DFT results

| formula | space group | case | lab value | method | remark | top zone-centre optical mode [cm⁻¹] |
|---|---|---|---|---|---|---|
| GaSe | - | sheet | - | DFT-PBE | without LO-TO splitting | 294 |
| monoclinic InSe | C2/m | - | InSe (gamma (layered), R3m): highest zone-centre phonon = 227 cm⁻¹ (Raman) | PET-OMAD-S+D3(BJ) (machine-learned potential) | doubtful: it relaxed to a cell whose proportions differ from the given one's by over 8%; without LO-TO splitting | 221 |
| WHfTe4 | - | sheet, +0.5% biaxial strain in its plane | - | DFT-PBE | without LO-TO splitting | 200 |
| Sn5C3 | P-43m | - | - | vdW-DF-C09 | without LO-TO splitting | 471 |
| 2H-WSSe | - | -1% (0001) biaxial strain | WSSe (Janus 2H-type monolayer, P3m1): highest zone-centre phonon = 420 cm⁻¹ (monolayer, 298 K, Raman) | PET-OMat-S+D3(BJ) (machine-learned potential) | without LO-TO splitting | 422 |
| Mg2OsH6 | Fm-3m | - | - | SevenNet-0 (machine-learned potential) | without LO-TO splitting | 2499 |
| La4N2S3 | Pnnm | - | - | DFT-PBE | without LO-TO splitting | 502 |
| NaCaLaCl6 | P312 | - | - | AM05 | without LO-TO splitting | 260 |